DFT results

[DFT-PBEsol] In3Cu2Ti3 [P-62m, no. 189], -0.8% biaxial strain in the (0001) plane: cell volume per atom = 16.7 Å^3/atom
[DFT-r2SCAN] gallium(III) telluride (Ga2Te3), two-dimensional crystal, on the lattice of Sb2Te3: ⟨dNN⟩ = 2.622 Å, vertical height h between the lowest and highest atoms = 4.671 Å, average distance from the Ga site to its first coordination shell = 2.893 Å
[DFT-PBEsol] CoIrSb2O8 [P-1], +1.5% biaxial strain in the (010) plane, other dimensions held: density of states N(E) averaged over approximately EF ± 0.4 eV = 0.523 states/eV per atom, ΔE vs. the undeformed cell = 3.437 meV/atom, ⟨σ∥⟩ (tension positive) = 3.557 GPa
[DFT-PBEsol] IrCoMoGe [F-43m, no. 216] (remark: without LO-TO splitting): highest phonon wavenumber at q = 0 (without LO–TO splitting) = 242 cm⁻¹
[DFT-r2SCAN] NiMnCo2Fe6 [P4mm, no. 99], P4mm order with 0% unlike pairs: cell volume per atom = 11.8 Å^3/atom
[PET-OMat-S (machine-learned potential)] Hg4Cd2Se3Te3 [P3m1, no. 156]: GH = 14.09 GPa, VRH Young's modulus = 37.49 GPa, second-order elastic constant C11 = 59.65 GPa, second-order elastic constant C12 = 26.47 GPa, second-order elastic constant C13 = 23.89 GPa, second-order elastic constant C33 = 63.53 GPa
[SCAN0] Ba2SH2 [I4/mmm]: strong optical absorption onset E_onset at 10 μm⁻¹ = 4.917 eV, R at 589 nm = 11.78 %, index of refraction at 589 nm = 2.045, absorption index k at 589 nm = 0.000, index of refraction at 193 nm = 2.676, absorption index k at 193 nm = 0.762
[DFT-r2SCAN] lanthanum disilicate (La2Si2O7) [P21, no. 4]: cell volume per atom = 11.5 Å^3/atom [measured: La2Si2O7 (P-1): volume = 13.17 Å³/atom (diffraction)]